First-principles data

| crystal | space group | system | theory | cell volume per atom [Å^3/atom] | measured |
|---|---|---|---|---|---|
| Ti6InSn | P-6m2, no. 187 | - | MACE-MPA-0 (machine-learned potential) | 18.0 | - |
| CuGaAl | I4mm, no. 107 | - | DFT-r2SCAN | 14.4 | - |
| SnInAsSe | P3m1, no. 156 | - | rev-vdW-DF2 | 29.3 | - |
| NbZr2TiN2 | Amm2, no. 38 | - | SevenNet-0 (machine-learned potential) | 14.7 | - |
| ZrO2 | P4_2/nmc, no. 137 | under biaxial strain of -1% in the (100) plane | DFT-r2SCAN | 11.2 | unstrained ZrO2 (P42/nmc): volume 11.16 Å³/atom (diffraction) |
| PbPtS2Se2 | Imm2, no. 44 | - | DFT-r2SCAN | 25.6 | - |
| ZnGa2PbN4 | Pmm2 | - | DFT-PBEsol | 12.9 | - |
| InGa4P2Sb3 | R3m, no. 160 | under an applied pressure of 4 GPa | DFT-PBEsol | 24.6 | - |